## ScAl3O6 (Pm)
GW (G₀W₀@PBE) results
computed band gap: 5.71 eV

## AgCu3Ni2 (Pm, No. 6), biaxial ε_∥ = -1.2%, (001) plane
DFT (LDA) results
volume: 11.3 Å³/atom

## GeSi7 (P-43m)
PBE0 results
computed smallest direct gap: 1.653 eV

## La2O6RuSc (P4/mmm, No. 123), at 3 GPa
DFT-PBEsol results
lattice constant a: 3.946 Å
lattice constant c: 7.922 Å
density: 6.996 g/cm³
mean distance to the nearest neighbour: 2.129 Å

## GeRu4Si (P-6m2, No. 187)
DFT (r2SCAN) results
net moment: 0.39 μB/atom

## CrSi2V (P2_1, No. 4)
DFT-PBEsol results
density: 5.356 g/cm³
mean distance to the nearest neighbour: 2.330 Å
lattice constant a: 4.614 Å
lattice constant b: 4.626 Å
lattice constant c: 4.622 Å
β of the conventional cell: 90.81 °

## Hf3S4Se2 (Cm), +1% biaxial strain in the (010) plane
PBE+D3(BJ) results
computed band gap: 0.65 eV

## AlCl3, sheet
DFT-PBE results
ionization energy: 7.96 eV

## AuCa2N (Fm-3m, No. 225), at 7.5 GPa
DFT-PBE results
remark: doubtful: the gap is so narrow that the bands may be inverted
hole mass (harmonic mean over directions): 0.217 m_e

## AlB3N4 (Pmm2), at 1.5 GPa
DFT (LDA) results
computed smallest direct gap: 2.812 eV

## NaSn3 (Pm-3m, No. 221), ε_[001] = -1.2%, uniaxial
DFT (LDA) results
density of states within about 0.2 eV of the Fermi level: 0.407 states/eV per atom
energy relative to the unstrained cell: 0.472 meV/atom
uniaxial stress, positive in tension: -0.402 GPa

## BiSb3Se6 (R3m, No. 160), biaxial ε_∥ = -3%, (0001) plane
DFT (LDA) results
computed band gap: 0.00 eV

## Cu2Rb2SeTe (P4mm, No. 99)
hybrid DFT (HSE06) results
computed band gap: 1.40 eV

## HgSe2Zn (P3m1, No. 156), using the HgZnS2 cell parameters
HSE03 results
computed band gap: 0.99 eV

## O8Sn5Zn3 (P4mm, No. 99)
r²SCAN+D3(BJ) results
energy of formation: -1.31 eV/atom

## In3AlGa2As6 (P31m)
SCAN results
energy of formation: -0.35 eV/atom

## Cr4AlN3 (P63/mmc)
PET-OMat-S (machine-learned potential) results
elastic constant C44: 113.6 GPa
Poisson's ratio (Hill average): 0.319
longitudinal speed of sound in a polycrystal: 7.339 km/s
transverse speed of sound in a polycrystal: 3.784 km/s
elastic Debye temperature: 584.6 K

## Li3Pb (Fm-3m)
PW91 results
volume: 18.8 Å³/atom
observed: volume 18.69 Å³/atom (diffraction)

## HfN (P6_3/mmc, No. 194)
DFT-PBE results
density of states within about 0.2 eV of the Fermi level: 0.271 states/eV per atom
mean Fermi velocity: 5.140 10⁵ m/s
energy relative to the rocksalt structure: 25.23 meV/atom

## Hf2O8TiZr (Pmm2, No. 25)
DFT (r2SCAN) results
hole mass (harmonic mean over directions): 1.627 m_e

## KLuS2 (R-3m, No. 166)
DFT-PBEsol results
lowest optical phonon at the zone centre (negative if imaginary): 102.2 cm⁻¹

## Li7O6Sb (R3, No. 146)
DFT-PBEsol results
mean electron mass: 0.65 m_e

## GaInSe2 (P4/mmm, No. 123)
RPBE results
energy of formation: -0.33 eV/atom

## MgO3Sn (C2/m, No. 12), using the CdSnO3 cell parameters
DFT-PBE results
mean distance to the nearest neighbour: 2.083 Å
mean distance from the Mg site to its 4 nearest neighbours: 2.066 Å